First-principles data

monoclinic Sn2Pt3NiLa4 in Cm, monoclinic (+1% biaxial strain in the (010) plane) was studied in DFT-PBEsol, where its V/N equals 24 Å^3/atom.

Within SevenNet-0+D3(BJ) (machine-learned potential), GeAs2O7 in P63/m is found to have a V/N of 14 Å^3/atom.

monoclinic Cu4SrBa3O8 in Cm, monoclinic (+1% biaxial strain in the (010) plane) was studied in optPBE-vdW, where its V/N equals 17 Å^3/atom.

C8H32N4O16P4 in I-4 (at 4 GPa) was studied in SevenNet-l3i5+D3(BJ) (machine-learned potential), where its V/N equals 8 Å^3/atom.

MgLaYAl in P-43m was studied in MACE-MPA-0 (machine-learned potential), where its V/N equals 27 Å^3/atom.

Within DFT-r2SCAN, cubic Ni7Ge in Fm-3m, cubic is found to have a V/N of 11 Å^3/atom.

monoclinic Al2GaS3 in C2/m, monoclinic was studied in SevenNet-0+D3(BJ) (machine-learned potential), where its V/N equals 21 Å^3/atom.

orthorhombic Pt2Mg4YSr in Amm2, orthorhombic (+1% uniaxial strain along [100]) was studied in MACE-MPA-0 (machine-learned potential), where its V/N equals 23 Å^3/atom.

Within DFT (LDA), trigonal MoZrSi2C4 in P3m1, trigonal is found to have a V/N of 12 Å^3/atom.

NaSbTe2 in C2/c was studied in PET-OMat-S (machine-learned potential), where its V/N equals 35 Å^3/atom.

Within DFT-PBEsol, tetragonal Sn4CuPt3Ba2 in P-4m2, tetragonal (+1.5% uniaxial strain along [001]) is found to have a V/N of 24 Å^3/atom.

Within DFT-r2SCAN, trigonal Co2TiSi6 in P-3m1, trigonal is found to have a V/N of 14 Å^3/atom.

RbKNaP in P63mc was studied in DFT-r2SCAN, where its V/N equals 32 Å^3/atom.

CdNi5 in Cmmm was studied in rVV10, where its V/N equals 12 Å^3/atom.

cubic VCo in Pm-3m, cubic was studied in DFT-PBEsol, where its V/N equals 12 Å^3/atom.

Within DFT-PBEsol, GaSc4N5 in R-3m is found to have a V/N of 11 Å^3/atom.

Within PET-OMat-S (machine-learned potential), tetragonal SnCaS2 in P4/nmm, tetragonal (started as P21/m) is found to have a V/N of 24 Å^3/atom.

Within DFT (LDA), Pt3Ni5Ge3Si5 in Cm (at 9 GPa) is found to have a V/N of 13 Å^3/atom.

rhombohedral SnIn4Se8 in R3m, rhombohedral (-1.5% uniaxial strain along [1-100]) was studied in PET-OMAD-S (machine-learned potential), where its V/N equals 27 Å^3/atom.

rhombohedral Cu2Pd4YSi in R-3m, rhombohedral (+1.5% biaxial strain in the (0001) plane) was studied in DFT-PBEsol, where its V/N equals 15 Å^3/atom.

trigonal In3As2Sb in P-3m1, trigonal was studied in MS-B86bl, where its V/N equals 25 Å^3/atom.

Within DFT-HSE06, tetragonal Ta2MgO6 in P4_2/mnm, tetragonal (-3% biaxial strain in the (001) plane) is found to have a V/N of 11 Å^3/atom. In the lab, unstrained Ta2MgO6 (P42/mnm) shows a volume of 11.38 Å³/atom (diffraction).

Within DFT-r2SCAN, orthorhombic MoP2 in Cmc2_1, orthorhombic (+0.8% biaxial strain in the (001) plane) is found to have a V/N of 15 Å^3/atom.

Within N12, tetragonal Mg2SnPb2Se5 in I4mm, tetragonal is found to have a V/N of 26 Å^3/atom.